Simulation summary

r²SCAN run on RhNiAs₆ (space group Pmmn) finished: atomic volume = 18.7 A^3/atom
r²SCAN+U run on Ba8CaNi7F32 (space group P1) finished: atomic volume = 15.0 A^3/atom
r²SCAN run on GaZnAu (space group F-43m) finished: atomic volume = 18.4 A^3/atom
r²SCAN+rVV10 run on Hg7AuIn32Se24 (space group P1) finished: atomic volume = 28.2 A^3/atom
r²SCAN run on ZnNiPr (space group P-62m) finished: atomic volume = 19.2 A^3/atom
r²SCAN run on Ru₂YSi₂ (space group I4/mmm) finished: atomic volume = 16.6 A^3/atom
r²SCAN run on Ni₇Pr₂P₄ (space group Pmn2₁) finished: atomic volume = 14.1 A^3/atom; vs measured: volume = 13.99 Å³/atom (diffraction)
r²SCAN+rVV10 run on BaCuBr3 (space group Pnma) finished: atomic volume = 28.7 A^3/atom
r²SCAN run on Be₇AuMg₈Si₁₆P₃₂ (space group I-4) finished: atomic volume = 18.9 A^3/atom
HSE06 run on CdLi₂SiO₄ (space group Pmn2₁) finished: atomic volume = 11.0 A^3/atom; vs measured: CdLi2SiO4 (Pnma): volume = 11.11 Å³/atom (diffraction)
r²SCAN+rVV10 run on RbCo4Sb12 (space group Im-3) finished: atomic volume = 22.4 A^3/atom
r²SCAN+rVV10 run on Heusler GaTaNi₂ finished: atomic volume = 12.9 A^3/atom; vs measured: volume = 13.05 Å³/atom (diffraction)